DFT results

CsRb₃K₂As₂ [P3m1]
functional: HSE
theoretical band gap: 0.49 eV

BaSr3SnGe3 [Pmm2]
functional: HSE
mean density of states in a window of roughly ±0.2 eV centred on E_F: 0.270 states/eV per atom
shear modulus (VRH average): 25.92 GPa
VRH Young's modulus: 62.95 GPa
Voigt-Reuss-Hill Poisson ratio ν_VRH: 0.214
v_L (polycrystal): 3.842 km/s
polycrystalline transverse sound velocity: 2.317 km/s

Cd2SSe [R3m], +1.5% biaxial strain in the (0001) plane
functional: optB86b-vdW
theoretical band gap: 0.58 eV

LiAuH₂ [R-3m], uniaxially strained by +3% along [0001]
functional: HSE
theoretical band gap: 0.88 eV

α-cristobalite gallium phosphate
functional: HSE
theoretical band gap: 6.64 eV
experiment: GaPO4 (P3121): band gap = 7.1 eV

CaCu₄In [F-43m]
functional: HSE
lowest zone-centre optic mode frequency (negative when imaginary): 100.3 cm⁻¹

In₂Ga₃AlNP₅ [Cm]
functional: r2SCAN0
V/N: 20.0 Å³ per atom

V3PtGeSi3 [P4mm]
functional: r²SCAN
V/N: 13.4 Å³ per atom

NaYBi2O6 [R3]
functional: r²SCAN
lowest zone-centre optic mode frequency (negative when imaginary): 113.0 cm⁻¹

Tb₂Mn₃CoSi₄ [C222]
functional: GGA-PBEsol
net spin moment: 1.68 μB per atom

scheelite-type hafnium germanate
functional: DFT-LDA
theoretical band gap: 4.11 eV

Ni₂Ga₂Sn [P-3m1], -1.5% equibiaxial strain in (0001)
functional: r2SCAN+SOC
remark: doubtful
E_strain: 4.825 meV/atom

CdInAsS [R3m]
functional: GGA-PBEsol
incompressibility: 58 GPa

SnGeSTe [R3m], +1.6% biaxial strain in the (0001) plane
functional: GGA-PBEsol
lattice strain Δd/d_0 of the (0001) planes: -1.732 %

Ti₄C₂GeSn [P-6m2]
functional: SevenNet-l3i5 (machine-learned potential)
remark: without LO-TO splitting
ω_max(Γ): 541 cm⁻¹

Mg2Ge2P3Bi [C2]
functional: GGA-PBEsol
directional harmonic mean hole mass ⟨1/m_h*⟩⁻¹: 0.198 mₑ
shear modulus (VRH average): 23.47 GPa
VRH Young's modulus: 61.61 GPa
frequency of the highest optical mode at Γ in the computed cell: 366.6 cm⁻¹
Voigt-Reuss-Hill Poisson ratio ν_VRH: 0.312
v_L (polycrystal): 4.504 km/s

Pd₃TeS₃Se₂ [Cm]
functional: r²SCAN
enthalpy of formation: -0.27 eV atom⁻¹

SrZrP₂O₈ [C2/m]
functional: MACE-MPA-0 (machine-learned potential)
V/N: 14.7 Å³ per atom

In3Al2NSb4 [R3m]
functional: MS0
remark: doubtful: it includes the strain energy of another functional's geometry
enthalpy of formation: -0.02 eV atom⁻¹

ScZrRuIr [F-43m]
functional: r²SCAN
remark: doubtful
Fermi-surface average of v_F: 3.730 10⁵ m/s

Ti₂SnSe₆ [P-3m1]
functional: r2SCAN+rVV10+SOC
enthalpy of formation: -0.99 eV atom⁻¹

TaMnPt₂ [Fmmm]
functional: PBEsol+SOC
mean density of states in a window of roughly ±0.4 eV centred on E_F: 0.630 states/eV per atom
max. atomic spin moment m_s: 2.920 Bohr magnetons
maximum on-site orbital magnetic moment (absolute value): 0.023 Bohr magnetons

CuHg₂TlTe₄ [Cm]
functional: r²SCAN
lowest zone-centre optic mode frequency (negative when imaginary): 18.52 cm⁻¹

B₃As₂N [Cmc2₁]
functional: GFN1-xTB (tight binding)
V/N: 10.4 Å³ per atom